Computed values

When triclinic Nb10LiGa7 in P1, no. 1 (dopant pair: middle) is calculated with DFT-PBEsol (remark: doubtful: the cells may differ in a second way, such as a distortion that only some of them made, so their differences needn't come from the stated change), the pair association energy (negative favors association) is -0.008 eV.
We ran r2SCAN-L on monoclinic Mo2Sb3 in C2/m, no. 12 and found that its D(E) averaged from about 0.2 eV below to about 0.2 eV above EF is 0.422 states/eV per atom.
When a hydrogen-on-oxygen substitution (H_O) in rhombohedral SrCa2TeO6 in R-3, no. 148 (1 out of 18) is calculated with DFT-PBEsol, the total spin magnetic moment of the cell is 1 μ_B and the max. atomic spin moment ms is 0.137 μ_B.
We ran PET-OMat-S (machine-learned potential) on a (100)-oriented surface of tetragonal U2Ir2Sn in P4/mbm, no. 127 (7.6-Å-thick slab) and found that its surface energy σ is 1.50 J m-2.
We ran DFT-HSE06 on the (110) surface of Pd2AgGa in P4/mmm (8.2 Å film) and found that its calculated bandgap is 0.00 eV.
We ran DFT-HSE06 on Ca2Mg2CuP3 in P63/mmc and found that its calculated largest gap near EF is 1.164 eV and its calculated ε(lowest unoccupied) − ε(highest occupied) is 1.164 eV.
We ran r2SCAN+rVV10 on a palladium-on-chromium substitution (Pd_Cr) in cubic Laves phase NbCr2 (1 out of 16) and found that its D(E) averaged from about 0.4 eV below to about 0.4 eV above EF is 1.033 states/eV per atom.
We ran PET-MAD-S 1.6 (machine-learned potential) on orthorhombic TiRh2 in Pnma, no. 62 and found that its ΔEf is -0.79 eV per atom.
When the (11-20) surface of BaNiGe2 in R-3m (6.1 Å film) is calculated with DFT-HSE06, the WF is 3.11 eV.
When a (11-20)-oriented surface of trigonal MgLaNi2P2 in P-3m1, no. 164 (5.9-Å-thick slab) is calculated with PET-OMat-S (machine-learned potential), the surface energy σ is 1.15 J m-2.
We ran DFT-PBEsol on a cobalt-on-manganese substitution (Co_Mn) in orthorhombic FrRbMnF5 in Pmmm, no. 47 (1 out of 4) and found that its total spin magnetic moment of the cell is 0.000 μ_B and its max. atomic spin moment ms is 3.268 μ_B.
We ran DFT-HSE06 on the (100) surface of CdZn4O5 in I-4 (3.7 Å film) and found that its surface energy σ is 1.76 J m-2.
We ran DFT-PBEsol on triclinic Cu8TeSe3S4 in P1, no. 1 and found that its ρ is 5.782 g/cm^3, its ⟨dNN⟩ is 2.267 angstrom, its cell parameter a is 5.196 angstrom, its b-axis lattice constant is 7.604 angstrom, its lattice parameter c is 8.567 angstrom and its mean interatomic distance between tellurium and its 4 nearest neighbouring atoms is 2.543 angstrom.
When orthorhombic Ba3CaRu4O12 in Amm2, no. 38 is calculated with DFT-PBEsol, the D(E) averaged from about 0.4 eV below to about 0.4 eV above EF is 0.575 states/eV per atom, the spin polarisation near the Fermi level is -8.97 % and the enthalpy of mixing ΔH_mix from the Pnma end members CaRuO3 and BaRuO3 is 28.03 meV/atom.
When a lutetium-on-scandium substitution (Lu_Sc) in a sheet of ScI3 (1 out of 8) is calculated with N12-SX, the VBM depth below vacuum is 6.76 eV.
We ran HSE06+D3(BJ) on a chlorine-on-selenium substitution (Cl_Se) (site 5 of 7) in trigonal Hf3ZrSe7Te in P3m1, no. 156 (1 out of 21) and found that its D(E) averaged from about 0.4 eV below to about 0.4 eV above EF is 0.204 states/eV per atom.
When a (110)-oriented surface of tetragonal MgLa3Y2 in P4/mmm, no. 123 (10.3-Å-thick slab) is calculated with MACE-MPA-0 (machine-learned potential), the surface energy σ is 0.72 J m-2.
We ran HISS on a (100)-oriented surface of tetragonal Sc2Pd2Ag in P4/mbm, no. 127 (3.7-Å-thick slab) and found that its calculated bandgap is 0.00 eV.
When a (100)-oriented surface of orthorhombic VMo in Pmmn, no. 59 (9.2-Å-thick slab) is calculated with r2SCAN+SOC (remark: doubtful: it includes the strain energy of another functional's geometry), the surface energy σ is 3.25 J m-2.
When Zn substituting for Mg in MgRh3B in C2 (1 in 6) is calculated with PET-OMAD-S (machine-learned potential), the substitution energy E_sub is 0.59 eV.
When a neutral vacant aluminum site (Va_Al) (site 3 of 4) in orthorhombic ordered Ga0.125Al0.875N in Fmm2, no. 42 (supercell of 48 atoms) is calculated with TASK (remark: doubtful: the moment doesn't fit the electron count, so bands are partly filled on this k-mesh), the total spin magnetic moment of the cell is 0.842 μ_B and the max. atomic spin moment ms is 0.147 μ_B.
When a germanium-on-aluminum substitution (Ge_Al) in orthorhombic YAlC in Cmcm, no. 63 (1 out of 12) is calculated with DFT-r2SCAN, the D(E) averaged from about 0.4 eV below to about 0.4 eV above EF is 0.183 states/eV per atom.
When the (101) surface of IrCo4Al5 in P4/mmm (11.2 Å film) is calculated with BEEF-vdW (remark: doubtful: it includes the strain energy of another functional's geometry), the surface energy σ is 2.75 J m-2.
We ran DFT-r2SCAN on monoclinic Be2Cd2Sn3PbAs8 in C2, no. 5 and found that its mean interatomic distance between tin and its 4 nearest neighbouring atoms is 2.629 angstrom and its mean interatomic distance between lead and its 4 nearest neighbouring atoms is 2.736 angstrom.
When a neutral lanthanum antisite on the silver site (La_Ag) in tetragonal La5AgSn2 in I4/mmm, no. 139 (32-atom cell, chemical potentials of the pure elements) is calculated with PET-MAD-S 1.6 (machine-learned potential), the E_form is -0.72 eV.
We ran SG4 on a cadmium-on-scandium substitution (Cd_Sc) in cubic MgScNiCu in F-43m, no. 216 (1 out of 8) and found that its substitution energy E_sub is 0.98 eV.
We ran revTPSS on monoclinic Ge3SnSiC3 in Cm, no. 8 (remark: doubtful: it includes the strain energy of another functional's geometry) and found that its enthalpy of mixing ΔH_mix from the Fmm2 end members Ge3Si2C3 and Ge3Sn2C3 is -13.02 meV/atom.
We ran DFT-r2SCAN on a neutral Au interstitial in LaAuOS in Cmme (32-atom cell, from the pure elements) and found that its E_form is 3.27 eV.
We ran DFT-PBEsol on tetragonal MgHfBi in I4/mmm, no. 139 and found that its single-crystal elastic constant C33 is 127.1 GPa, its single-crystal elastic constant C44 is 21.01 GPa and its Poisson's ratio (Hill) is 0.308.
We ran r2SCAN-L on a platinum-on-tin substitution (Pt_Sn) in tetragonal Sn2TiO4 in P4_2/mbc, no. 135 (1 out of 8) and found that its calculated largest gap near EF is 0.795 eV and its calculated ε(lowest unoccupied) − ε(highest occupied) is 0.371 eV. Measurements on undoped Sn2TiO4 (P42/mbc) find a band gap of 1.5 eV (powder, surface photovoltage spectroscopy).
We ran SevenNet-l3i5 (machine-learned potential) on a (0001)-oriented surface of hexagonal Pt2Te in P6_3/mmc, no. 194 (4.3-Å-thick slab) and found that its surface energy σ is 1.42 J m-2.
We ran DFT-PBEsol on orthorhombic Rb2ZnGe in Cmcm, no. 63 and found that its calculated bandgap is 0.40 eV.